Computed values

Compound & Space group & Case & Functional & Remark & Result & observed \\
\hline
GeI3 & R-3 & - & r2SCAN+D3(BJ) & - & average electron effective mass 1.12 m0 & - \\
orthorhombic CdSnO$_{3}$ & - & - & MS2 & doubtful: it includes the strain energy of another functional's geometry & formation enthalpy -1.62 eV atom⁻¹ & - \\
CsRbIrCl$_{4}$Br$_{2}$ & I-4m2, No. 119 & under biaxial strain of +3.6% in the (001) plane & optB88-vdW & doubtful: the smearing may have much effect on the result & net spin moment 0.00 μ_B/atom & - \\
In$_{2}$Al$_{6}$P$_{5}$As$_{3}$ & P3m1, No. 156 & - & DFT-LDA & - & harmonic average of the effective mass of holes over crystal directions 0.289 m0 & - \\
Be2Zn3S3Te2 & R3m & - & r2SCAN+SOC & - & calculated energy gap 0.78 eV & - \\
Sr6MoW3O18 & R3 & - & DFT (PBEsol) & - & volume per atom 13.3 Å3/atom & - \\
Rh$_{4}$Ni$_{2}$In$_{2}$BC & I4/mmm, No. 139 & - & r2SCAN meta-GGA & - & calculated energy gap 0.00 eV & - \\
FeCoNi$_{4}$Zn$_{2}$C$_{2}$ & I4/mmm, No. 139 & - & HSE06 hybrid DFT & - & volume per atom 10.2 Å3/atom & - \\
Li2CaAg2As2 & R-3m & - & DFT (PBEsol) & - & volume per atom 18.2 Å3/atom & - \\
Sn2CdS3 & Cmmm & Amm2 order & rVV10 & doubtful: it includes the strain energy of another functional's geometry & total-energy difference E − E(ordered I4/mmm) 7.209 meV per atom & - \\
Lu$_{2}$O$_{3}$ & R-3c, No. 167 & - & PET-MAD-S 1.6 (machine-learned potential) & - & volume per atom 13.5 Å3/atom & Lu2O3 (I213): volume = 13.94 Å³/atom (diffraction) \\
P4S3 & R-3m & - & rev-vdW-DF2 & - & formation enthalpy -0.04 eV atom⁻¹ & P4S3 (A): formation enthalpy = -53.5 kcal/mol, or -0.331 eV/atom (298 K) \\
Zn2GaMg & Pmma & - & HSE12s+SOC & - & DOS within ~0.2 eV of E$_{F}$ 0.272 states/eV per atom & - \\
Ti2Ir2CoCuAl2 & P-4m2 & spins up-up-down & WC & - & net spin moment 0.05 μ_B/atom & - \\
XeC2O4F2 & C2/m & at 6 GPa & PET-MAD-S 1.6+D3(BJ) (machine-learned potential) & - & volume per atom 13.0 Å3/atom & - \\
CuBS$_{2}$ & P2$_{1}$, No. 4 & +1.5% [001] uniaxial strain & mBJ & doubtful & harmonic average of the effective mass of holes over crystal directions 1.590 m0 & - \\
Ti$_{3}$MoCo$_{2}$Si$_{3}$ & Amm2, No. 38 & - & r2SCAN meta-GGA & - & calculated energy gap 0.00 eV & - \\
CuTi$_{2}$Sb$_{3}$ & P-4m2, No. 115 & using the CuTa$_{2}$Sb$_{3}$ cell parameters & HSE06 hybrid DFT & - & bulk modulus B$_{0}$ 104 GPa & - \\
Hf$_{3}$B$_{4}$ & Immm, No. 71 & P = 10 GPa & r2SCAN meta-GGA & - & longest Hf–neighbour distance in the first coordination sphere 2.703 Å; relative volume change -4.103 % & - \\
Ni$_{5}$AuIn$_{9}$ & P31m, No. 157 & - & HSE06 hybrid DFT & - & volume per atom 18.3 Å3/atom & - \\
ScInBr6 & Fm-3m & - & DFT (PBEsol) & - & ν$_{VRH}$ 0.282; polycrystalline longitudinal sound velocity 4.040 km s⁻¹; transverse wave speed c$_{T}$ in a polycrystalline solid 2.228 km s⁻¹; θ$_{D}$^el 222.1 K & - \\
MgZn$_{5}$Se$_{6}$ & R3, No. 146 & - & MACE-MPA-0 (machine-learned potential) & - & C44 19.41 GPa; ν$_{VRH}$ 0.316; polycrystalline longitudinal sound velocity 4.249 km s⁻¹; transverse wave speed c$_{T}$ in a polycrystalline solid 2.202 km s⁻¹; θ$_{D}$^el 253.2 K & - \\
Ga$_{3}$BP$_{4}$ & Amm2, No. 38 & - & DFT (PBEsol) & - & volume per atom 17.8 Å3/atom & - \\
AgBi$_{2}$S$_{3}$F & P2$_{1}$/m, No. 11 & - & PBEsol+D3 & doubtful & harmonic average of the effective mass of holes over crystal directions 0.501 m0 & - \\